Calculations on a Se substitutional on Te (Se_Te) in rhombohedral BiKSTe (R3m) (1 of 7 replaced) with DSH yield a calculated largest energy gap near the Fermi level of 2.097 eV and a calculated HOMO-LUMO energy gap ΔEHL of 2.097 eV.

With HSE06, we obtain for monoclinic RhK2Rb2O4 (C2/m) a calculated largest energy gap near the Fermi level of 2.500 eV, a calculated HOMO-LUMO energy gap ΔEHL of 2.500 eV and a maximum local spin moment of 1.539 Bohr magnetons.

With r2SCAN+D4, we obtain for a neutral Sr vacancy in Sr2AlBiO6 (I4/m) (30-atom cell) a calculated largest energy gap near the Fermi level of 3.134 eV and a calculated HOMO-LUMO energy gap ΔEHL of 0.000 eV.

With r2SCANh, we obtain for a vanadium substitutional on W in tetragonal WOCl4 (I4) (1 of 5 replaced) a calculated largest energy gap near the Fermi level of 1.580 eV, a calculated HOMO-LUMO energy gap ΔEHL of 0.645 eV, a net spin magnetic moment per cell of 1 Bohr magnetons and a maximum local spin moment of 0.216 Bohr magnetons.

With AM05, we obtain for orthorhombic VNbO5 (Pnma) a calculated largest energy gap near the Fermi level of 1.870 eV and a calculated HOMO-LUMO energy gap ΔEHL of 1.870 eV.

Calculations on neutral interstitial Mg (Mg_i) in trigonal ordered Mg0.5Cd0.5S (P3m1) (cell size N_atoms = 32) with mBEEF yield a calculated largest energy gap near the Fermi level of 1.476 eV and a calculated HOMO-LUMO energy gap ΔEHL of 1.209 eV.

Calculations on monoclinic Bi2Se3O10 (C2/c) with HSE06 yield a calculated largest energy gap near the Fermi level of 5.001 eV and a calculated HOMO-LUMO energy gap ΔEHL of 5.001 eV.

With LDA+U, we obtain for a neutral F vacancy in NiRhF6 (P312) (24-atom cell) (remark: doubtful) a calculated largest energy gap near the Fermi level of 1.018 eV.

In experiments on BiPO4 (P21/c), the optical gap is 3.8 eV (from a Tauc plot for an indirect gap, at an unstated temperature, by diffuse reflectance, on a powder). With HSE06, we obtain for a Se substitutional on O (Se_O) (site 2 of 2) in orthorhombic BiPO4 (Cmcm) (dopant: Se, 12.5%) a calculated largest energy gap near the Fermi level of 3.829 eV and a calculated HOMO-LUMO energy gap ΔEHL of 3.829 eV.

With HSE06, we obtain for a neutral Kr interstitial in KNiRhCl6 (P312) (27-atom cell) a calculated largest energy gap near the Fermi level of 3.461 eV, a calculated HOMO-LUMO energy gap ΔEHL of 3.461 eV, a net spin magnetic moment per cell of 6 Bohr magnetons and a maximum local spin moment of 1.666 Bohr magnetons.

Calculations on a Ga substitutional on Al (Ga_Al) (site 5 of 6) in monoclinic Al3P2As (Pm) (1 of 12 replaced) with HSE06 yield a calculated largest energy gap near the Fermi level of 1.970 eV and a calculated HOMO-LUMO energy gap ΔEHL of 1.970 eV.

Calculations on S substituting for Te (next to 1 Ag and 3 Mn) in NaAgMnTe2 (P3m1) (1 in 12) with r2SCAN0 (remark: not the ground state) yield a calculated largest energy gap near the Fermi level of 2.093 eV, a calculated HOMO-LUMO energy gap ΔEHL of 2.093 eV, a net spin magnetic moment per cell of 30 Bohr magnetons and a maximum local spin moment of 4.699 Bohr magnetons.

In experiments on GaAs0.25Sb0.75 (alloy, F-43m), the band gap is 0.68 eV (polycrystal, 300 K, optical). With HSEsol, we obtain for tetragonal ordered GaAs0.25Sb0.75 (P-4m2) a calculated largest energy gap near the Fermi level of 0.590 eV and a calculated HOMO-LUMO energy gap ΔEHL of 0.590 eV.

Calculations on a Sn substitutional on Ir (Sn_Ir) in trigonal IrPbKH6 (P3m1) (dopant: Sn, 25%) with r²SCAN yield a calculated largest energy gap near the Fermi level of 1.472 eV and a calculated HOMO-LUMO energy gap ΔEHL of 0.000 eV.

Calculations on a neutral O-site vacancy (V_O) (site 1 of 8) in monoclinic ZnCdGeO4 (Cm) (cell size N_atoms = 28) with HSE06 yield a calculated largest energy gap near the Fermi level of 1.662 eV and a calculated HOMO-LUMO energy gap ΔEHL of 1.662 eV.

With LC-ωPBE, we obtain for In4Ga4P3As5 (Pm) a calculated largest energy gap near the Fermi level of 5.482 eV and a calculated HOMO-LUMO energy gap ΔEHL of 5.482 eV.

With DD-RSH-CAM, we obtain for triclinic Sn3ZrS7Se (P1) a calculated largest energy gap near the Fermi level of 1.044 eV and a calculated HOMO-LUMO energy gap ΔEHL of 1.044 eV.

With r2SCAN50, we obtain for tetragonal NiBa3N2O (P4/mmm) a calculated largest energy gap near the Fermi level of 3.976 eV, a calculated HOMO-LUMO energy gap ΔEHL of 3.976 eV and a maximum local spin moment of 1.472 Bohr magnetons.

With TASK, we obtain for Pb6SSe4Te (P1) a calculated largest energy gap near the Fermi level of 1.260 eV and a calculated HOMO-LUMO energy gap ΔEHL of 1.260 eV.

With HSE06, we obtain for a neutral Zn vacancy in Cd3ZnSe4 (Amm2) (32-atom cell) a calculated largest energy gap near the Fermi level of 1.713 eV and a calculated HOMO-LUMO energy gap ΔEHL of 0.000 eV.

Calculations on triclinic ordered GaTe0.125Se0.625S0.25 (P1) with HSE06+D3(BJ) yield a calculated largest energy gap near the Fermi level of 1.785 eV and a calculated HOMO-LUMO energy gap ΔEHL of 1.785 eV.

With DD-r2SCANH, we obtain for rhombohedral ordered Ba0.5Ca0.5RuO4 (R-3) a calculated largest energy gap near the Fermi level of 3.558 eV, a calculated HOMO-LUMO energy gap ΔEHL of 3.558 eV and a maximum local spin moment of 0.992 Bohr magnetons.

With GW (G₀W₀@r2SCAN), we obtain for a neutral Sb antisite on the P site (Sb_P) (site 2 of 2) in monoclinic Ga7P2As2Sb3 (Cm) (cell size N_atoms = 28) a calculated largest energy gap near the Fermi level of 0.838 eV and a calculated HOMO-LUMO energy gap ΔEHL of 0.838 eV.

With HSE06, we obtain for a rubidium-on-potassium substitution in K3B6O10Br (R3m) (site fraction 1/6) a calculated largest energy gap near the Fermi level of 6.620 eV and a calculated HOMO-LUMO energy gap ΔEHL of 6.620 eV.